First-principles data

[r2SCAN] Ni2AuZn (space group I4/mmm, No. 139), biaxial ε_∥ = -1.5%, (001) plane: cell parameter a = 3.779 Å, lattice constant c = 7.167 Å, ρ = 12.32 g/cm³, mean nearest-neighbour distance = 2.604 Å, min. Zn–1NN distance = 2.604 Å, maximum distance from Zn to its first-shell neighbors = 2.672 Å
[r2SCAN] La3O (space group P6322, No. 182): bulk modulus B_0 = 47 GPa
[PET-OMat-S (machine-learned potential)] Mn4AuAl5 (space group P4/mmm, No. 123) (remark: without LO-TO splitting): highest-frequency Γ mode without LO–TO splitting = 327 cm-1
[HSE06] Ga2Al4P5As (space group P3m1, No. 156), -4.5% (0001) biaxial strain, out-of-plane dimension fixed: mean nearest-neighbour distance = 2.302 Å, min. Al–1NN distance = 2.297 Å, maximum distance from Al to its first-shell neighbors = 2.339 Å
[r²SCAN+D3(BJ)] Mg2In2Se3Te2 (space group P-3m1, No. 164): ρ = 5.049 g/cm³, mean nearest-neighbour distance = 2.652 Å, cell parameter a = 4.152 Å, lattice constant c = 16.97 Å, mean distance between the Se site and its first-shell neighbors = 2.741 Å
[MS-PBEl] Hg2Sn2AsSb3 (space group Cm, No. 8): N(E) within ~0.4 eV of E_F = 0.166 states/eV per atom
[r2SCAN] CuIn3 (space group Pm-3m, No. 221): ρ = 7.806 g/cm³, mean nearest-neighbour distance = 3.131 Å, cell parameter a = 4.428 Å, shortest Cu nearest-neighbor distance = 3.131 Å
[PBEsol] WZ InAs (remark: doubtful: it includes the strain energy of another functional's geometry): E_form = -0.2 eV per atom; vs experiment: InAs (F-43m): formation enthalpy = -57.8 kJ/mol
[r2SCAN] EuMg2La (space group Fm-3m, No. 225): mean atomic volume = 32 A^3/atom
[non-SCC DFTB (tight binding)] moganite (SiO2): mean atomic volume = 13 A^3/atom; vs experiment: volume = 12.67 Å³/atom (298 K, diffraction)
[PET-OMat-S (machine-learned potential)] VPd5 (space group Cmmm, No. 65): bulk modulus B_0 = 173 GPa
[PET-OMat-S (machine-learned potential)] Pd8Zn2Pb (space group C2/m, No. 12): Voigt–Reuss–Hill shear modulus = 38.26 GPa, Hill-averaged Young's modulus = 104.9 GPa, Poisson's ratio from the Hill-averaged bulk and shear moduli = 0.371, v_L (polycrystal) = 4.055 km s⁻¹, transverse wave speed c_T in a polycrystalline solid = 1.836 km s⁻¹, Debye characteristic temperature from elastic data = 245.6 K
[LDA] Pt3TeS3Se2 (space group P3m1, No. 156), -3% (0001) biaxial strain, out-of-plane dimension fixed: N(E) within ~0.2 eV of E_F = 0.225 states/eV per atom
[r²SCANh] Be3Zn3S4Te2 (space group P3m1, No. 156): theoretical electronic band gap = 2.4 eV
[PBEsol] BeCdO2 (space group I-42d): E_form = -1.9 eV per atom
[LDA] Nb3As2 (space group P4/m, No. 83): theoretical electronic band gap = 0.0 eV
[PBEsol] Fe4PtNi (space group Cmmm): E_form = 0.0 eV per atom
[PET-MAD-S 1.6 (machine-learned potential)] CuInSn (space group F-43m), +2% uniaxial strain along [100]: mean atomic volume = 21 A^3/atom
[r2SCAN] Rh2Cu2Zn (space group R-3m, No. 166): ρ = 10.25 g/cm³, mean nearest-neighbour distance = 2.594 Å, cell parameter a = 2.654 Å, lattice constant c = 31.75 Å, average Rh-site bond length (12 nearest neighbors) = 2.650 Å
[r2SCAN] Zr2Nb2AlGa (space group P4mm, No. 99): N(E) within ~0.4 eV of E_F = 0.828 states/eV per atom, relative energy vs. P4/nmm ordering = 1.394 meV/atom
[PBEsol] LiY2OsO6 (space group P21/c, No. 14): largest atomic spin magnetic moment = 1.952 Bohr magnetons
[SevenNet-l3i5 (machine-learned potential)] Ti6IrNi (space group Pm-3, No. 200): v_L (polycrystal) = 5.322 km s⁻¹, transverse wave speed c_T in a polycrystalline solid = 2.310 km s⁻¹, Debye characteristic temperature from elastic data = 311.5 K
[PET-OMat-S (machine-learned potential)] Pt2CoPdNi4Si4 (space group Amm2, No. 38), biaxial ε_∥ = +0.5%, (001) plane: mean atomic volume = 13 A^3/atom
[r²SCAN+SOC] B2 CoSi, [001] axis strained uniaxially by +1.6%: largest atomic spin magnetic moment = 0.933 Bohr magnetons, maximum on-site orbital magnetic moment (absolute value) = 0.016 Bohr magnetons